Computed values

crystal  space group  system  method  remark  cell volume per atom [A^3/atom]  measured
Ag3PS4  Pmn21  -1% biaxial strain in the (100) plane  r2SCAN+D4  -  20.8  unstrained Ag3PS4 (Pmn21): volume = 21.32 Å³/atom (diffraction)
Sc2InS  R3m  -  DFT-r2SCAN  -  21.0  -
VW  Pm3̄m  -  SOGGA11  -  15.0  -
PbAl₂ZrO₆  P3̄m1  -  DFT-r2SCAN  -  12.2  -
CdSO4  Cmcm  -  DFT (LDA)  -  12.6  CdSO4 (Pmn21): volume = 12.12 Å³/atom (diffraction)
SrTiO₃  R3̄  -  DFT-PBEsol  -  13.1  SrTiO3 (Pm-3m): volume = 11.91 Å³/atom (diffraction)
SrSnH₆  Fm3̄m  -  DFT-HSE06  -  18.8  -
Hf2Zr3TiN6  P-62m  -  SevenNet-l3i5 (machine-learned potential)  -  11.7  -
CaMg₂Cd₂  I4/mmm  -  DFT (LDA)  -  23.9  -
Ta₂AgPt₅  P4/mmm  -  DFT-PBEsol  -  15.5  -
ordered Ba₀.₇₅Ca₀.₂₅Se  P4/mmm  -  r2SCAN+D3(BJ)-ATM  -  33.9  -
Hf3Te2  I4/mmm  -  rev-vdW-DF2  -  25.3  -
Mg₆AgSn  P4/mmm  -  DFT-HSE06  -  21.5  -
Ca₃Ag₂Zn₂P₄  P3̄m1  -  HISS  -  20.4  -
LaCu2Zn2B  P4/mmm  -  DFT-PBEsol  -  15.4  -
Mg₃Zn₄Se₇  R3  -  PET-OMat-S (machine-learned potential)  -  25.0  -
NbRu₂Cu  P4/mmm  -  SOGGA  -  13.7  -
InP  P6₃/mmc  at a pressure of 2 GPa  GFN1-xTB (tight binding)  -  20.2  InP (F-43m) at ambient pressure: volume = 25.41 Å³/atom (diffraction)
Sn₂In₂Te₅  P3̄m1  -  rVV10  -  33.1  -
In₃GaAsSb₃  R3m  -  DFT-HSE06  -  31.9  -
wurtzite MgTe  P63mc  -1.5% biaxial strain in the (0001) plane  DFT-r2SCAN  -  33.1  unstrained MgTe (P63mc): volume = 32.42 Å³/atom (diffraction)
SnSTe  I2₁2₁2₁  -3% uniaxial strain parallel to [100]  PBEsol+D3  doubtful: it relaxed to a cell whose proportions differ from the given one's by over 8%  30.6  -
ordered Cs₀.₆Li₀.₄I  Imm2  -  MACE-MPA-0 (machine-learned potential)  -  44.3  -
Nb₄B₂SnO  P6̄m2  -  DFT-PBEsol  -  13.9  -
KCoTe₂  R3m  -  DFT (LDA)  -  25.0  -
Cu₂Zn₃O₅  R3m  -  SevenNet-0 (machine-learned potential)  -  12.1  -
HgScAu₂Si₂  P6̄m2  -  DFT (LDA)  -  17.5  -
Y₃InN  Pm3̄m  -  MACE-MPA-0 (machine-learned potential)  -  22.6  -
damiaoite (PtIn₂)  -  -  PET-OMAD-S (machine-learned potential)  -  21.6  volume = 21.48 Å³/atom (diffraction)
W5Mo  P4/mmm  -  AM05  -  15.6  -
YCoC₂  Amm2  -  PET-OMAD-S (machine-learned potential)  -  11.6  -
chalcopyrite CuGaS₂  -  -  DFT-HSE06  -  19.0  volume = 18.72 Å³/atom (diffraction)